Q: What does r2SCAN+rVV10 give for Li2SnTe2 (P-3m1)?
A: The average volume per atom is 26.6 A^3/atom.

Task: estimate the r2SCAN+D4 result for AsCl9 (C2/c, No. 15).
Answer: average volume per atom 30.7 A^3/atom

Q: What does r2SCAN+U give for MnVO4 (P2/c)?
A: The average volume per atom is 9.8 A^3/atom.

Task: estimate the DFT (PBE) result for IrBe2 (P-62m).
Answer: average volume per atom 10.9 A^3/atom

Q: What does r2SCAN meta-GGA give for AlCrO2 (R-3m, No. 166)?
A: The average volume per atom is 10.4 A^3/atom.

Q: What does rev-vdW-DF2 give for thallium oxychloride (TlOCl) (R-3m, No. 166)?
A: The average volume per atom is 19.3 A^3/atom.

Task: estimate the r2SCAN+D4 result for Ag2CO3 (P1).
Answer: average volume per atom 12.6 A^3/atom
Experiment gives Ag2CO3 (P21/m) a volume of 12.57 Å³/atom (diffraction).

Task: estimate the r2SCAN+rVV10 result for LuMg2InTe5 (P3m1, No. 156).
Answer: average volume per atom 30.3 A^3/atom

Task: estimate the HSE06 hybrid DFT result for K2CuP (P3121, No. 152).
Answer: average volume per atom 28.4 A^3/atom

Task: estimate the r2SCAN+rVV10 result for calcium carbide (CaC2) (I4/mmm, No. 139).
Answer: average volume per atom 15.7 A^3/atom
When CaC2 (P-1) is measured, the volume is 16.32 Å³/atom (diffraction).

Task: estimate the DFT (PBE) result for cubic Laves phase GdAl2.
Answer: average volume per atom 20.7 A^3/atom

Q: What does r2SCAN+U give for CoPa2O6 (Immm, No. 71)?
A: The average volume per atom is 12.3 A^3/atom.

Task: estimate the r2SCAN meta-GGA result for MgTi2V2N5 (Pm).
Answer: average volume per atom 9.1 A^3/atom

Q: What does r2SCAN meta-GGA give for K2ThO3 (P63/mcm, No. 193)?
A: The average volume per atom is 19.2 A^3/atom.

Q: What does r2SCAN+rVV10 give for Be2(CO3)F2 (P321, No. 150)?
A: The average volume per atom is 9.2 A^3/atom.

Q: What does r2SCAN+rVV10 give for Ti5Se3S3Cl8 (P3)?
A: The average volume per atom is 25.8 A^3/atom.

Q: What does r2SCAN meta-GGA give for thallium tetrafluoroaluminate (TlAlF4) (I4/mcm, No. 140)?
A: The average volume per atom is 13.7 A^3/atom.
In experiments on it, the volume is 14.11 Å³/atom (diffraction).

Task: estimate the r2SCANh result for LiGaS2 (I-42d).
Answer: average volume per atom 20.0 A^3/atom
As measured, LiGaS2 (Pna21) has a volume of 19.90 Å³/atom (diffraction).

Q: What does PBE+U give for orthorhombic sodium manganese dioxide?
A: The average volume per atom is 11.4 A^3/atom.
When it is measured, the volume is 10.84 Å³/atom (diffraction).

Q: What does r2SCAN meta-GGA give for VMn2Sb3 (R-3c, No. 167)?
A: The average volume per atom is 21.6 A^3/atom.

Q: What does DFT (PBE) give for NdTeCl (P4/nmm)?
A: The average volume per atom is 27.6 A^3/atom.

Q: What does r2SCAN meta-GGA give for BaSrMn2As4 (Amm2)?
A: The average volume per atom is 25.0 A^3/atom.

Task: estimate the r2SCAN meta-GGA result for Th2N2S (P-3m1, No. 164).
Answer: average volume per atom 19.4 A^3/atom

Q: What does r2SCAN meta-GGA give for ThTi2N4 (P21, No. 4)?
A: The average volume per atom is 13.2 A^3/atom.